Hg2SeTe (P3m1), +0.75% uniaxial strain along [1-100] by Stillinger-Weber (force field) (remark: without LO-TO splitting) → ω_max(Γ) 207 cm-1
hexagonal MoCaN2 (P6_3/mmc) by HSE06 (remark: without LO-TO splitting) → ω_max(Γ) 801 cm-1
antiperovskite AlGd3C, biaxial ε∥ = -2.4%, (001) plane by PBEsol (remark: without LO-TO splitting) → ω_max(Γ) 321 cm-1
orthorhombic AuCa2 (Cmce) by HISS (remark: without LO-TO splitting) → ω_max(Γ) 175 cm-1
rhombohedral Al4CdAs4S (R3m), biaxial ε∥ = -0.5%, (10-10) plane by PBEsol (remark: without LO-TO splitting) → ω_max(Γ) 450 cm-1
cubic GeF4 (I-43m) by LDA (remark: without LO-TO splitting) → ω_max(Γ) 727 cm-1
tetragonal InAgAuPd (P4_2/mmc) by SevenNet-0 (machine-learned potential) (remark: without LO-TO splitting) → ω_max(Γ) 137 cm-1
YCuAg (Cmcm) by PBEsol (remark: without LO-TO splitting) → ω_max(Γ) 183 cm-1
VInO4-I by r2SCAN+D3(BJ) (remark: without LO-TO splitting) → ω_max(Γ) 981 cm-1 [observed: VInO4 (Cmcm): highest zone-centre phonon 918 cm⁻¹ (Raman)]
rhombohedral Sb2ScAlO6 (R3m) by r²SCAN (remark: without LO-TO splitting) → ω_max(Γ) 760 cm-1
orthorhombic HfZnMgO4 (Imma) by PBEsol (remark: without LO-TO splitting) → ω_max(Γ) 668 cm-1
tetragonal GaPt2Ti3 (P4/mmm) by HSE06 (remark: without LO-TO splitting) → ω_max(Γ) 305 cm-1
rhombohedral BiLu2SbO6 (R3), +1% biaxial strain parallel to (0001), zero out-of-plane strain by PBEsol (remark: without LO-TO splitting) → ω_max(Γ) 643 cm-1
tetragonal GaAlBaTe4 (P-42m) by PBEsol (remark: without LO-TO splitting) → ω_max(Γ) 323 cm-1
cubic W5Ta3 (Im-3m) by EAM (force field) (remark: without LO-TO splitting) → ω_max(Γ) 213 cm-1
cubic PdMn2Cr (Fm-3m) by LDA (remark: doubtful; without LO-TO splitting) → ω_max(Γ) 230 cm-1
Y2In2Se5S (Cm), -4.5% uniaxial strain along [001], other dimensions held by rVV10 (remark: without LO-TO splitting) → ω_max(Γ) 283 cm-1
CaReF6 (R-3) by HSE06 (remark: without LO-TO splitting) → ω_max(Γ) 666 cm-1
V5Pd (Cmmm), at 1.5 GPa by PBEsol (remark: without LO-TO splitting) → ω_max(Γ) 294 cm-1
Ta4GaGeC2 (P-6m2) by PET-OMat-S (machine-learned potential) (remark: without LO-TO splitting) → ω_max(Γ) 652 cm-1
trigonal ZrPbP2O8 (P-3m1) by r²SCAN (remark: without LO-TO splitting) → ω_max(Γ) 1195 cm-1
InSbSe4 (C2/m) by PET-OMAD-S (machine-learned potential) (remark: without LO-TO splitting) → ω_max(Γ) 214 cm-1
orthorhombic Al4Cu2Ir (Cmmm) by LDA (remark: without LO-TO splitting) → ω_max(Γ) 399 cm-1
tetragonal MgNa2SiTe4 (I-4) by PBEsol (remark: without LO-TO splitting) → ω_max(Γ) 355 cm-1